Simulation summary

compound	space group	case	experiment	theory	computed min. direct gap [eV]
GeSn2N4	P2_1/m, monoclinic	[001] axis strained uniaxially by +3%	-	DFT-r2SCAN	0.856
WMoSe2Te2	P3m1, trigonal	-	-	HSE06@PBE	1.706
Cd2SSe	P-4m2, tetragonal	-	-	DFT-PBEsol	0.684
alpha-PbO2-type germanium(IV) oxide	-	-	GeO2 (rutile, P42/mnm): optical gap = 5.35 eV (direct-allowed transition)	B3LYP	3.543
rocksalt lithium chloride	Fm-3m, cubic	P = 12 GPa	LiCl (Fm-3m) at ambient pressure: band gap = 9.4 eV	DFT (LDA)	7.065
In4P2AsSb	P-4m2	-	-	DFT-HSE06	0.420
GeSi3O8	C2/m, monoclinic	-2.4% biaxial strain parallel to (001)	-	DFT-PBE	4.437
In2AlGaN4	P3m1, trigonal	[11-20] axis strained uniaxially by -1.6%	-	DFT-PBEsol	0.540
zincblende hafnium(IV) carbide	F-43m, cubic	[001] axis strained uniaxially by +1.5%	-	HSE06@PBE	0.984
ZnCl2	I-42d	-	-	DFT-PBEsol	4.031
YInGa2N4	Cm	-	-	HSE06@PBE	1.708
wurtzite CdTe	P63mc	-	CdTe (P63mc): band gap = 1.47 eV (film, UV-Vis absorption)	HSE06@PBE	1.274
MgZn3S4	P3m1, trigonal	-3.6% [0001] uniaxial strain, lateral dimensions fixed	Zn0.75Mg0.25S (alloy, P63mc): band gap = 3.95 eV (film, 300 K, optical transmission)	r2SCAN+D3(BJ)	3.107
ZrSiC2	R3m, rhombohedral	-	-	HSE06@PBE	1.817
strontium acetylide-I	-	[001] axis strained uniaxially by +1%	-	HSE06@PBE	3.742
BaFe2S4	P6_322, hexagonal	[11-20] axis strained uniaxially by +2%	-	DFT-PBEsol	0.464